* hexagonal Nb2Mn3Ni [No. 194]: r2SCAN largest atomic moment 2.99 μB, magnetisation 0.00 T, size of the spin polarisation at Fermi level 0.00 %, lead of parallel spins over the best other order -49 meV per magnetic atom
* rhombohedral Sc5Bi4Se [No. 166]: r2SCAN formation energy -1.01 eV/atom
* hexagonal YRh5 [No. 191], compare: mixture: RPBE against the same mixture relaxed again energy in RPBE above the mixture of its competing phases 72 meV per atom
* normal spinel CoGa2O4, double counting: following, bands: pbesol, kelvin: 600: PBEsol+DMFT at 600 K with no U on the anions magnetic ions' share of the states at the poorer edge of the gap by DMFT, taken as 0 if there is no gap or a wide band sets it 0.00 %
* FeAl [P4/mmm]: r2SCAN volume 12.6 Å³/atom [experiment: FeAl (Pm-3m): volume = 12.32 Å³/atom (diffraction)]
* orthorhombic MgFeCrO4 [No. 74]: spin-polarised G₀W₀@HSE06 margin from the conduction edge up to the lowest empty d level by G0W0 from HSE06 0.00 eV
* cubic Sc12Co6Ga [No. 204]: PBEsol+DMFT at 600 K with a fixed double counting, paramagnetic paramagnet's gap by DMFT 0.0 eV, mass enhancement by DMFT 1.13, electronic heat capacity coefficient γ by DMFT, per formula unit 44.9 mJ/(mol K²), largest instantaneous local moment along one axis by DMFT 1.40 μB, paramagnet's largest lasting local moment along one axis by DMFT 0.12 μB
* hexagonal Ni5In [No. 191]: r2SCAN formation energy 0.06 eV/atom
* trigonal SiAs4Te7 [No. 164]: diffusion Monte Carlo on cohesion (with LDA's fixed nodes, against r2SCAN+rVV10) correction by diffusion Monte Carlo to the cohesive energy -0.10 eV per atom
* MnCoGa [I4mm]: r2SCAN calculated band gap 0.00 eV
* tetragonal Fe3Co4Si [No. 139]: the RPA on formation and cohesion (on r2SCAN's orbitals) (remark: from ferromagnetic hcp Co) formation energy by the RPA -0.19 eV per atom
* Hf2AlC MAX phase [No. 194]: r2SCAN magnetic moment 0.00 μB/atom
* KNa2Mg2H7 [I4/mmm]: r2SCAN+rVV10 volume 12.4 Å³/atom
* monoclinic Cs2Ba2O3 [No. 14]: HSE06 calculated band gap 2.91 eV
* AgZn2BO4 [I-42m]: r2SCANh magnetic moment 0.00 μB/atom
* tetragonal MgSnP2 [No. 122]: HSE06 calculated least direct gap 2.10 eV, calculated band gap with spin-orbit coupling 2.09 eV